Q: What does r2SCAN meta-GGA give for Sr4TeSe3 in R-3m (remark: without LO-TO splitting)?
A: The highest-frequency Γ mode without LO–TO splitting is 186 cm-1.

Q: What does HSE06 hybrid DFT give for InAlO3 in P63/mmc, no. 194 (at 3 GPa)?
A: The lowest optical-branch frequency at the BZ center (negative for an imaginary mode) is 97.50 cm-1.

In experiments on NbRu2Al (Fm-3m), the volume is 14.43 Å³/atom (diffraction).
Q: What does r2SCAN+D3(BJ) give for NbRu2Al in Fm-3m?
A: The volume per atom is 14.4 A^3/atom.

Q: What does r2SCAN+D3(BJ) give for Sn2TiS2Se4 in P-3m1, no. 164?
A: The formation energy from the elements is -0.76 eV/atom.

When unstrained MgO (Fm-3m) is measured, the volume is 9.35 Å³/atom (300 K, diffraction).
Q: What does DFT (PBEsol) give for h-MgO in P63/mmc (+0.75% biaxial strain in the (11-20) plane)?
A: The volume per atom is 11.2 A^3/atom.

Task: estimate the PET-OMat-S (machine-learned potential) result for GeS2 in I-42d.
Answer: lowest optical-branch frequency at the BZ center (negative for an imaginary mode) 86.14 cm-1

Task: estimate the DFT-LDA result for hexagonal GaTe in P63/mmc, no. 194 (+5.4% [11-20]/[1-100] shear strain).
Answer: electronic density of states near the Fermi level (within about 0.2 eV) 0.015 states/eV per atom, E_strained − E_unstrained 7.807 meV atom⁻¹ and shear stress τ 1.584 GPa

Q: What does MS-PBEl give for WRuN2 in P3m1, no. 156?
A: The electronic density of states near the Fermi level (within about 0.2 eV) is 0.573 states/eV per atom, the mean Fermi speed is 3.721 10⁵ m/s, the Drude ħω_p (rms average over x, y and z) is 4.706 eV, the free-carrier plasma energy in the ab plane is 4.530 eV, the Drude plasma energy ħω_p along the c axis is 5.040 eV and the orientationally averaged ρλ figure of merit is 9.809 10⁻¹⁶ Ω m².